Calculated properties

Hf1 Re1 Ta1 (space group P4/nmm, #129)
functional: r2SCAN meta-GGA
bulk modulus K: 195 GPa

ordered ScIn0.5Al0.5 (space group P4/mmm, #123)
functional: r2SCAN meta-GGA
bulk modulus K: 77 GPa

Sm3Mg2Al (space group P4/mmm)
functional: r2SCAN meta-GGA
bulk modulus K: 47 GPa

As2S5 (space group P-1)
functional: r2SCAN meta-GGA
bulk modulus K: 9 GPa

In2AlAsS3 (space group Cm)
functional: r2SCAN+rVV10
bulk modulus K: 36 GPa

FeUO4 (iron uranate) (space group Pca2_1, #29)
functional: r2SCAN+U
bulk modulus K: 128 GPa

Mn1 S4 Y2 (space group Cmc2_1, #36)
functional: r2SCAN meta-GGA
bulk modulus K: 76 GPa

Bi1 Fe1 Mg2 O6 (space group R3, #146)
functional: r2SCAN meta-GGA
bulk modulus K: 160 GPa

CoBe3 (space group Fm-3m)
functional: r2SCAN meta-GGA
bulk modulus K: 155 GPa

F2 K1 N1 O1 (space group Pnma, #62)
functional: r2SCAN meta-GGA
bulk modulus K: 19 GPa

ThCr2Si2-type SrCo2Si2 (space group I4/mmm)
functional: r2SCAN meta-GGA
bulk modulus K: 82 GPa

Cu5 Mg1 O8 (space group I-4m2, #119)
functional: r2SCAN+U
bulk modulus K: 175 GPa

C15 ZrFe2 (space group Fd-3m, #227)
functional: r2SCAN meta-GGA
bulk modulus K: 135 GPa
observed: bulk modulus = 148.2 GPa (C15 Laves, polycrystal, corrected for porosity, ultrasonic pulse-echo)

KCa5Mg5AlSi12O36 (space group C2)
functional: r2SCAN meta-GGA
bulk modulus K: 123 GPa

C2 F1 N1 O1 S1 (space group Pca2_1, #29)
functional: r2SCAN+D4
bulk modulus K: 9 GPa

Pd1 Sr1 (space group Cmcm, #63)
functional: r2SCAN+rVV10
bulk modulus K: 45 GPa

Ca1 Mg7 O24 Si8 (space group P1, #1)
functional: r2SCAN meta-GGA
bulk modulus K: 107 GPa

zircon-type erbium orthovanadate
functional: r2SCAN meta-GGA
bulk modulus K: 150 GPa
observed: bulk modulus = 134 GPa (single crystal, single-crystal XRD in helium)

Ba4 F6 O1 (space group P-42m, #111)
functional: r2SCAN meta-GGA
bulk modulus K: 53 GPa

BeWO4 (beryllium tungstate) (space group P2/c, #13)
functional: r2SCAN meta-GGA
bulk modulus K: 65 GPa

Mg6 S5 Se1 (space group C2/m, #12)
functional: r2SCAN meta-GGA
bulk modulus K: 77 GPa

Ge1 Hf1 V1 (space group I4/mmm, #139)
functional: DFT (PBEsol)
bulk modulus K: 167 GPa

Hf3 N1 Ta1 (space group Pm-3m, #221)
functional: r2SCAN meta-GGA
bulk modulus K: 176 GPa

Mo4 N3 (space group Imm2, #44)
functional: r2SCAN meta-GGA
bulk modulus K: 356 GPa

ordered CaSe0.2S0.8 (space group I4/mmm, #139)
functional: r2SCAN meta-GGA
bulk modulus K: 59 GPa

Cd1 S3 Si1 (space group Pc, #7)
functional: r2SCAN meta-GGA
bulk modulus K: 22 GPa

CaH4P2O8 (monocalcium phosphate) (space group P-1, #2)
functional: r2SCAN meta-GGA
bulk modulus K: 50 GPa

As3 Cd3 La1 (space group Ama2, #40)
functional: r2SCAN+rVV10
bulk modulus K: 56 GPa

AgCr5S8 (space group Cm)
functional: r2SCAN meta-GGA
bulk modulus K: 51 GPa

RuAl12 (space group Im-3)
functional: r2SCAN meta-GGA
bulk modulus K: 101 GPa

Ge5 Ti6 (space group Ibam, #72)
functional: r2SCAN meta-GGA
bulk modulus K: 139 GPa

Tc1 Zn4 Zr5 (space group P4/mmm, #123)
functional: r2SCAN meta-GGA
bulk modulus K: 124 GPa